First-principles data

We ran rev-vdW-DF2 on trigonal WSn2S2Se4 (P3m1) and found that its volume is 23.2 Å³/atom.

We ran GGA-PBEsol on cubic SrF2 (Fm-3m) (+0.5% (110) biaxial strain) and found that its volume is 16.0 Å³/atom. Experimentally, unstrained SrF2 (Fm-3m) has a volume of 16.26 Å³/atom (diffraction).

We ran GGA-PBEsol on orthorhombic MgW (Cmmm) (+0.75% (001) biaxial strain) and found that its volume is 16.8 Å³/atom. As measured, unstrained MgW (P2/c) has a volume of 32.58 Å³/atom (diffraction).

We ran GGA-PBEsol on HfTa4C5 (R-3m) (-0.5% biaxial strain in the (0001) plane) and found that its volume is 11.1 Å³/atom.

We ran r²SCAN+SOC on hexagonal ThSi (P63/mmc) (wurtzite starting geometry) and found that its volume is 33.7 Å³/atom. As measured, ThSi (Pnma) has a volume of 24.08 Å³/atom (diffraction).

When trigonal In3Al3AsSb5 (P3m1) is calculated with PET-MAD-S 1.6 (machine-learned potential), the volume is 31.0 Å³/atom.

When monoclinic CrPdOSe (Pm) (+1.5% uniaxial deformation along [100]) is calculated with PET-OMat-S (machine-learned potential) (remark: doubtful: it relaxed to a cell whose proportions differ from the given one's by over 8%), the volume is 16.1 Å³/atom.

When cubic PtTl4 (Im-3m) (under 2 GPa) is calculated with MACE-MPA-0 (machine-learned potential), the volume is 28.7 Å³/atom.